| Crystal | Symmetry | System | Functional | Remark | Calculated band gap [eV] | experimental value |
|---|---|---|---|---|---|---|
| Ru4Ge3Si | R3 | -2.25% biaxial strain in the (0001) plane | GW (G₀W₀@PBE) | doubtful | 0.2 | - |
| GaAl$_6$BN$_8$ | P$\bar{4}$2m | - | PBE0@PBE | - | 5.2 | - |
| ordered Sn$_{0.5}$Ge$_{0.5}$O$_2$ | - | atomically thin sheet, -0.8% uniaxial strain along a shortest lattice vector | DFT-PBE | - | 2.7 | - |
| Ba$_6$CN$_2$Te | P$\bar{6}$m2 | - | DFT-HSE06 | - | 0.3 | - |
| Ru$_2$NiAgAl$_4$ | R$\bar{3}$m | - | PW91 | - | 0.0 | - |
| AlScO$_3$ | C2/m | at 12 GPa | DFT-PBE | - | 2.9 | - |
| BaCaTi$_2$O$_6$ | P4/mmm | at 4 GPa | DFT-PBEsol | - | 1.8 | - |
| Ba3SrZr2O8 | Amm2 | -1.5% uniaxial strain along [001] | mBJ | - | 4.0 | - |
| calcite-type gallium borate | - | -1.5% biaxial strain in the (0001) plane | DFT (LDA) | - | 3.9 | - |
| InGa$_3$N$_3$As | P3m1 | +2.4% uniaxial strain along [0001], other dimensions held | DFT-PBEsol | - | 0.0 | - |
| ScNbO4 | P-4m2 | on the lattice of YNbO4 | DFT (LDA) | - | 1.8 | unstrained ScNbO4 (monoclinic wolframite-type, P2/c): band gap = 4.8 eV (powder, UV-vis diffuse reflectance) |
| HfTa2Fe | P4/mmm | - | DFT (LDA) | - | 0.0 | - |
| ordered Zr$_{0.6}$Ti$_{0.4}$O$_2$ | I4/mmm | at 1.5 GPa | WC | - | 1.4 | - |
| ordered In$_{0.25}$Sc$_{0.75}$N | Pmm2 | - | SCAN | - | 1.8 | - |
| GaB$_5$N$_4$P$_2$ | Amm2 | at 4.5 GPa | HSE06@PBE | - | 1.0 | - |
| InAlSb2 | P3m1 | - | GW (G₀W₀@PBE) | - | 1.1 | - |